First-principles data

Within HSE06+D3, HfSn2S2Se4 in Cm, #8 ([010] axis strained uniaxially by +1.6%) is found to have a lattice parameter along the a axis of 14.28 Å, a lattice constant b of 3.794 Å, a c lattice constant of 8.909 Å, a mass density of 5.703 g/cc, a mean NN distance of 2.625 Å and a minimum distance from Sn to its nearest neighbors of 2.592 Å.
Within DFT-r2SCAN, LiOsSb2O6 in R3, #146 (keeping the LiOsBi2O6 lattice) is found to have a density of states within about 0.2 eV of the Fermi energy of 0.520 states/eV per atom.
TaNbMn2Ni4 in P4/mmm (-0.5% uniaxial strain along [001]) was studied in PBEsol+DMFT, where its largest screened d-shell local moment in the paramagnetic phase equals 2.157 μB and its max. d-shell μ_inst equals 2.768 μB.
C7H5P in Pc, #7 was studied in rVV10, where its average volume per atom equals 12 Å3/atom.
Within DFT-PBEsol, Ba3SiS4O in R3m, #160 (1 GPa) is found to have a calculated smallest direct gap of 2.731 eV.
Within mBEEF, CrNbF6 in P4/mmm, #123 (spin-restricted) is found to have an average volume per atom of 15 Å3/atom. Experimentally, CrNbF6 (I4/mmm) has a volume of 16.22 Å³/atom (293 K, diffraction).
Al4InGaP4As2 in Cm, #8 ([001] axis strained uniaxially by +3%) was studied in DFT-r2SCAN, where its calculated smallest direct gap equals 1.882 eV.
Within PBEsol+D3(BJ), Cd4OTe3 in P3m1, #156 (remark: doubtful: it includes the strain energy of another functional's geometry) is found to have an enthalpy of formation of -0.3 eV per atom.
Ti2Ni3 in Cmcm, #63 was studied in DFT-r2SCAN, where its average volume per atom equals 13 Å3/atom.
Sn3O4 in P21/c was studied in rVV10, where its enthalpy of formation equals -1.6 eV per atom.
Within r²SCAN+SOC, LiTiZr2O6 in I4/m, #87 (keeping the LiTiPb2O6 lattice) is found to have a density of states within about 0.2 eV of the Fermi energy of 0.262 states/eV per atom, a largest atomic spin magnetic moment of 0.365 μB and a magnitude of the largest atomic orbital magnetic moment of 0.045 μB.
MnCo2Ni9 in P4/mmm, #123 (4 GPa) was studied in LDA+SOC, where its magnetic moment equals 1.0 μB/atom.